Computed values

With r²SCAN, we obtain for Al$_{6}$BAs$_{7}$ (space group R3m, rhombohedral) (on the lattice of Al6BP7) a calculated minimum vertical band gap of 0.911 eV. Calculations on Cu2CdGeSe2Te2 (space group C2) (-1.6% biaxial strain in the (010) plane) with mBJ yield a calculated minimum vertical band gap of 0.534 eV. With LDA, we obtain for Y$_{3}$ScO$_{6}$ (space group R3, rhombohedral) a calculated minimum vertical band gap of 4.580 eV. With HSE06@PBE, we obtain for In$_{3}$Ga$_{4}$AlP$_{8}$ (space group Pm, monoclinic) (+2.25% shear strain between [100] and [010]) a calculated minimum vertical band gap of 1.765 eV. With PBE0-1/3, we obtain for In$_{2}$Al$_{5}$P$_{6}$As (space group R3m, rhombohedral) a calculated minimum vertical band gap of 3.976 eV and a median energy of optical transitions of 6.631 eV. In experiments on YZnAsO (P4/nmm), the band gap is 1.9 eV (optical). With DSH, we obtain for YZnAsO (space group P4/nmm) a calculated minimum vertical band gap of 1.882 eV. Calculations on Cd$_{2}$Zn$_{3}$S$_{3}$Se$_{2}$ (space group R-3m, rhombohedral) with HSE (remark: doubtful) yield a calculated minimum vertical band gap of 0.821 eV. With LAK, we obtain for SrLu$_{2}$HfO$_{6}$ (space group R-3, rhombohedral) (on the lattice of SrLa2HfO6) a calculated minimum vertical band gap of 3.553 eV. With HSE, we obtain for BeCdSnGeP$_{4}$ (space group I-4, tetragonal) (on the lattice of BeCdSnSiP4) a calculated minimum vertical band gap of 1.811 eV. In experiments on unstrained CuGaSe2 (chalcopyrite, I-42d), the band gap is 1.7 eV. Calculations on chalcopyrite CuGaSe$_{2}$ (space group I-42d, tetragonal) (-1.6% biaxial strain in the (110) plane) with HSE yield a calculated minimum vertical band gap of 1.496 eV, a median energy of optical transitions of 5.994 eV, an energy relative to the unstrained structure of 4.510 meV/atom and a direction-averaged in-plane stress σ$_{ip}$ (positive for tension) of -2.145 GPa. With HSE06@PBE, we obtain for Y$_{4}$SiO$_{8}$ (space group C2/m, monoclinic) a calculated minimum vertical band gap of 5.283 eV. With HSE, we obtain for Al4InGaP4As2 (space group Cm) (+1.5% uniaxial strain along [001]) a calculated minimum vertical band gap of 2.408 eV.